DFT results

MgSc$_2$Zr [No. 123] | HSE06 | theoretical band gap 0.00 eV
In$_3$AlP$_4$ [No. 121] | r2SCAN+D3(BJ)-ATM | theoretical band gap 1.73 eV; vs expt.: In3AlP4 (alloy, P63mc): band gap 2.05 eV (nanostructure, 300 K, cathodoluminescence)
HfV$_3$Si$_2$C$_6$ [No. 156] | SOGGA11 | theoretical band gap 0.00 eV
D022 TaAl$_3$ [No. 139], ε$_{biax}$ = -1% in the (001) plane | SCAN | theoretical band gap 0.00 eV; vs expt.: unstrained TaAl3 (I4/mmm): band gap 0 eV (metallic, no gap)
Nb$_9$Fe$_2$Ru [No. 12], +2% biaxial strain in (001), no Poisson relaxation | PBEsol | theoretical band gap 0.00 eV
D022 TiAl$_3$ | HISS | theoretical band gap 0.00 eV; vs expt.: TiAl3 (phase not stated): band gap 0 eV (metallic, no gap)
Mn$_3$Pb [No. 99], with the lattice vectors of Mn$_3$Sn | HSE06 | theoretical band gap 0.00 eV
Ca$_4$O$_3$F$_2$ [No. 12] | DD-RSH-CAM | theoretical band gap 7.97 eV
RhCu$_7$ [No. 225] | HSE06 | theoretical band gap 0.00 eV
Cs$_2$HgSnS$_4$ [No. 5] | AK13 | theoretical band gap 2.70 eV
Zn$_2$Cd$_3$Se$_2$Te$_3$ [No. 44], under 2 GPa pressure | r2SCAN+D4 | theoretical band gap 1.16 eV
Hf$_2$SnSb$_3$ [No. 115], ε$_{biax}$ = +2.25% in the (100) plane | TPSS | theoretical band gap 0.00 eV
TiIrAgGa [F-43m], on the lattice of TiIrCuGa | PBEsol | theoretical band gap 0.00 eV
Al₄TeSeS₂ [R3m, No. 160], under 2 GPa | HSE06+D3(BJ) | theoretical band gap 0.80 eV
CsSnH [No. 40], +2.25% shear deformation between [010] and [100] | DD-r2SCANH | theoretical band gap 1.43 eV
GaMoO$_4$F [No. 129] | HSE12s | theoretical band gap 4.97 eV
BaLaRuO$_4$ [No. 107] | HSE06 (remark: doubtful: the run may have ended in a false, metastable or unconverged electronic or spin state) | theoretical band gap 0.00 eV
Hf2Mn3Fe [R-3m], +2% uniaxial strain along [0001] | OFR2 | theoretical band gap 0.00 eV
Mg5ZnTe6 [P-31m], +1% uniaxial strain along [0001] | HSE06 | theoretical band gap 0.58 eV
Co2HfSi2 [I4/mmm], +3.6% shear strain between [100] and [001] | HSE06 | theoretical band gap 0.00 eV
InBN2 [P-4m2], at 1.5 GPa | PBEsol | theoretical band gap 0.82 eV
CuAgB$_2$S$_4$ [No. 82] | PBEsol | theoretical band gap 1.82 eV
BaCd$_2$AgZn [No. 42] | HSE06 | theoretical band gap 0.00 eV
Ga$_2$GeSe [No. 122], under 4 GPa pressure | HSE06 | theoretical band gap 1.51 eV
TiIrRhIn [No. 119], ε$_{biax}$ = +0.5% in the (001) plane | HSE06 | theoretical band gap 0.00 eV
Na3As-type Li$_3$P | HSE06@PBE | theoretical band gap 1.31 eV
La6MnZnN2 [I4/mmm], +1.2% biaxial strain in the (110) plane | HSE06 | theoretical band gap 0.00 eV
BaSrMgSb$_2$ [No. 36] | HISS | theoretical band gap 1.30 eV
Cu2SnBr6 [R-3], at 4 GPa | vdW-DF2 | theoretical band gap 0.00 eV
MgPt$_2$In [No. 225] | LDA (VWN) | theoretical band gap 0.00 eV
Sr6Ag3AlSn2 [C2], -1% uniaxial strain along [001] | MS1 | theoretical band gap 0.00 eV
GaAlAs2 [P3m1], +0.5% biaxial strain in the (0001) plane | PBEsol | theoretical band gap 0.64 eV